* TaNi2Al (Fm-3m), +1% biaxial strain in the (001) plane: EAM (force field) average volume per atom 13.7 A^3/atom
* Al3RhS6 (R-3, #148), uniaxially strained by +0.8% along [0001]: r2SCAN+SOC average volume per atom 17.6 A^3/atom
* ZnIr2V (P4/mmm, #123), pressure: 2 GPa: r2SCAN average volume per atom 13.6 A^3/atom
* D022 ZrAl3 (I4/mmm): HSE06 average volume per atom 17.5 A^3/atom
* PtNiCoSc3 (I4/mmm, #139): r2SCAN (remark: doubtful) average volume per atom 16.4 A^3/atom
* Ti2PbSrO6 (Pmm2, #25): MACE-MPA-0 (machine-learned potential) average volume per atom 12.9 A^3/atom
* La2SbTe (R3m, #160): HSE06 average volume per atom 34.8 A^3/atom
* CaIrO3-type MgGeO3, +1% equibiaxial strain in (010): rigid-ion Morse (force field) average volume per atom 9.5 A^3/atom; vs experimental value: unstrained MgGeO3 (C2/c): volume = 10.88 Å³/atom (293 K, diffraction)
* InAgIrMg (F-43m, #216): MS-B86bl average volume per atom 17.1 A^3/atom
* NaLuPo2 (R-3m), +0.8% uniaxial strain along [11-20]: PET-MAD-S 1.6 (machine-learned potential) average volume per atom 32.4 A^3/atom
* rhombohedral Sb (R-3m), -3% biaxial strain in the (10-10) plane: r2SCAN average volume per atom 30.5 A^3/atom; vs experimental value: unstrained Sb (R-3m): volume = 30.14 Å³/atom (diffraction)
* ZnCuTiMg (F-43m, #216), pressure: 5 GPa: PET-OMat-S (machine-learned potential) average volume per atom 14.7 A^3/atom